double perovskite Sr2CuTeO6: calculated and measured properties

Highest zone-center phonon (calculated without LO-TO splitting): experiment: 750.6 cm⁻¹ (polycrystal, 295 K, Raman) | calculated: r2SCAN+U 730 cm⁻¹; r2SCAN 711 cm⁻¹
Lattice constant a: experiment: 5.432 Å (powder XRD); 5.431 Å (diffraction) | calculated: PBEsol 5.41 Å; PBE 5.471 Å; r2SCAN 5.424 Å
Volume: experiment: 12.49 Å³/atom (diffraction) | calculated: r2SCAN+U 12.56 Å³/atom; LAK 12.87 Å³/atom; SevenNet-0 (machine-learned potential) 13.05 Å³/atom; r2SCAN+rVV10 12.41 Å³/atom; PBEsol 12.47 Å³/atom; PBE 13.07 Å³/atom; r2SCAN 12.56 Å³/atom; r2SCAN+U+rVV10 12.42 Å³/atom; HSE06 12.54 Å³/atom; MACE-MPA-0 (machine-learned potential) 13.13 Å³/atom